{"formula": "Sc4InN5", "sg": "Immm, no. 71", "case": "(010) slab, 4.6 Å slab", "xc": "PBE", "surface formation energy [J/m²]": 1.0}
{"formula": "YSc2N3", "sg": "C2/m", "case": "O substituting for N (site 2 of 2), 1 in 15", "xc": "MACE-MPA-0 (machine-learned potential)", "ΔE_sub [eV]": -3.5}
{"formula": "Nb5Te4", "sg": "I4/m, no. 87", "case": "neutral H_{i} center, 27-site supercell", "xc": "PBEsol", "maximum host-atom displacement [angstrom]": 0.167}
{"formula": "brannerite-type cadmium metavanadate", "case": "(010) slab, 3.5 Å slab", "xc": "PBEsol", "surface formation energy [J/m²]": 0.6}
{"formula": "Cs3Rb3Au2Ge8", "sg": "Pmm2", "xc": "MACE-MPA-0 (machine-learned potential)", "polycrystalline shear wave velocity [km/s]": 1.351, "Debye temperature ΘD from the average sound velocity [K]": 135.8}
{"formula": "NbSi3C4", "sg": "P3m1", "case": "B substituting for C (site 2 of 4), 1 in 16", "xc": "r2SCAN", "lattice constant a [angstrom]": 3.146, "lattice constant c [angstrom]": 10.66, "mean dopant-site bond length (CN = 4) [angstrom]": 2.072, "atomic volume change ΔΩ/Ω0 [%]": 0.570}
{"formula": "NaCl-type rubidium bromide", "case": "S_{Br} center, with 12.5% sulfur", "expt.": "undoped RbBr (rock salt, Fm-3m): band gap 7.2 eV (mostly low-temperature values)", "xc": "r2SCAN", "calculated largest energy gap near the Fermi level [eV]": 3.830, "calculated HOMO-LUMO energy gap ΔEHL [eV]": 0.000}
{"formula": "Hf2ZrSSe5", "sg": "Cm, no. 8", "case": "sheet, 2L", "xc": "r2SCAN+D3(BJ)", "CBM depth below vacuum [eV]": 5.0}
{"formula": "La2FeCoSi2", "sg": "P-4m2, no. 115", "case": "Pt_{Co} center, 1 of 4 replaced", "xc": "PBE", "remark": "doubtful: the average over energy may be far from the value at the Fermi level itself, and can even change the other way", "average DOS within approximately ±0.4 eV of the Fermi level [states/eV per atom]": 0.634}
{"formula": "BiSb3Se2Te4", "case": "Pb_{Sb} center (site 1 of 3) in a sheet, 1 of 6 replaced", "xc": "r2SCAN+rVV10", "remark": "doubtful: the moment doesn't fit the electron count, so bands are partly filled on this k-mesh", "net magnetic moment of the simulation cell (spin only) [μB]": 0.793, "highest spin magnetic moment among all atomic sites [μB]": 0.073}
{"formula": "GaAlAsSb", "sg": "P3m1, no. 156", "case": "Sn_{Al} center, 1 of 9 replaced", "xc": "PBEsol", "remark": "doubtful", "ΔE_sub [eV]": 0.8}
{"formula": "B3 aluminium antimonide", "expt.": "volume 28.86 Å³/atom (diffraction)", "xc": "MACE-MPA-0 (machine-learned potential)", "volume [Å3/atom]": 30}
{"formula": "Mn3Fe3Sb2P", "sg": "P-6, no. 174", "xc": "r2SCAN", "remark": "doubtful: the cell and its end members may not have kept one structure", "MnFeP–MnFeSb mixing energy (P-62m endmembers as reference) [meV/atom]": 17.82}
{"formula": "Pt3S2Se4", "sg": "P3m1, no. 156", "case": "neutral V_{Pt} center (site 3 of 3), 36-atom cell, chemical potentials of the pure elements", "xc": "optB88-vdW", "ΔEf [eV]": 3.5}
{"formula": "Ti2SnSi3O12", "sg": "P1", "xc": "r2SCAN+rVV10", "heat of formation [eV per atom]": -2.8}
{"formula": "NbGaC2", "sg": "P-3m1, no. 164", "case": "(11-20) slab, 3.5 Å slab", "xc": "PBEsol", "average nearest-neighbour interatomic distance [angstrom]": 1.996, "slab thickness between the outermost nuclei [angstrom]": 1.935, "minimum interatomic distance [angstrom]": 1.989}
{"formula": "BiSb5Te9", "sg": "Cm, no. 8", "case": "sheet, 1L nanosheet", "xc": "r2SCAN+D3(BJ)", "average electron effective mass [m_e]": 0.11}
{"formula": "In2ClI", "sg": "C2/m, no. 12", "xc": "PBEsol", "heat of formation [eV per atom]": -0.7}
{"formula": "Ba3SrNb2O9", "sg": "P-3m1, no. 164", "case": "La_{Ba} center (12-fold site), 1 of 6 replaced", "xc": "PBEsol", "lattice constant a [angstrom]": 5.878, "lattice constant c [angstrom]": 7.683, "mean dopant-site bond length (CN = 12) [angstrom]": 2.844, "atomic volume change ΔΩ/Ω0 [%]": -1.220}
{"formula": "GeSi3", "sg": "C2, no. 5", "case": "(100) slab, H-capped slab of thickness 6.8 Å", "xc": "PBEsol", "ionisation energy [eV]": 4.3}
{"formula": "SnSi6C7", "sg": "R3m, no. 160", "case": "B_{C} center (site 4 of 7), with 4.76% boron", "xc": "PBE", "calculated largest energy gap near the Fermi level [eV]": 0.852, "calculated HOMO-LUMO energy gap ΔEHL [eV]": 0.000}
{"formula": "Au3Li", "sg": "Pm-3m, no. 221", "case": "(111) slab, 11.5 Å slab", "xc": "PW91", "remark": "doubtful", "average DOS within approximately ±0.2 eV of the Fermi level [states/eV per atom]": 0.403}
{"formula": "CdInAlO4", "sg": "Imma, no. 74", "case": "Tl_{Cd} center, 1 of 4 replaced", "xc": "PBE", "ΔE_sub [eV]": 1.5}
{"formula": "Ti4Co7Ge6", "sg": "Im-3m, no. 229", "case": "Cu_{Co} center (6-fold site), 1 of 14 replaced", "xc": "LDA", "remark": "doubtful", "average DOS within approximately ±0.4 eV of the Fermi level [states/eV per atom]": 0.751}
{"formula": "PtNiSi2", "sg": "Pmn21", "case": "(100) surface, 7.0 Å film", "xc": "PBE", "average DOS within approximately ±0.2 eV of the Fermi level [states/eV per atom]": 0.442}
{"formula": "reidite (zirconium orthosilicate)", "sg": "I4_1/a, no. 88", "case": "(001) slab, 10.6 Å slab", "xc": "RPBE", "CBM depth below vacuum [eV]": 3.5}
{"formula": "rutile titania", "case": "(110) slab, 9.7 Å slab", "expt.": "ionisation energy 8 eV ((110) face)", "xc": "PBE+U", "ionisation energy [eV]": 7.2}
{"formula": "Al3Ag", "sg": "Pm-3m", "xc": "EAM (force field)", "VRH shear modulus G [GPa]": 27.49, "VRH-averaged elastic modulus E [GPa]": 75.30, "mixing energy relative to Al and Ag in the Fm-3m structure [meV/atom]": -29.72, "Poisson's ratio (Hill)": 0.369, "speed of sound (longitudinal, polycrystalline) [km/s]": 5.319, "polycrystalline shear wave velocity [km/s]": 2.420}
{"formula": "MgSc", "sg": "C2/m", "xc": "PBEsol", "ρ [g cm⁻³]": 2.495, "average nearest-neighbour interatomic distance [angstrom]": 3.153, "lattice constant a [angstrom]": 11.82, "lattice parameter b [angstrom]": 3.153, "lattice constant c [angstrom]": 5.595, "lattice angle β of the conventional cell [degrees]": 117.8}
{"formula": "Ta2NbTe6", "sg": "Cm, no. 8", "case": "(010) slab, 5.4 Å slab", "xc": "PBE", "WF [eV]": 5.1}
{"formula": "TaWS2Se2", "sg": "Cm, no. 8", "case": "sheet, 1L nanosheet", "xc": "LDA", "average DOS within approximately ±0.2 eV of the Fermi level [states/eV per atom]": 0.597}
{"formula": "Li2Zn2SbP", "sg": "P-4m2, no. 115", "xc": "PET-MAD-S 1.6 (machine-learned potential)", "volume [Å3/atom]": 18}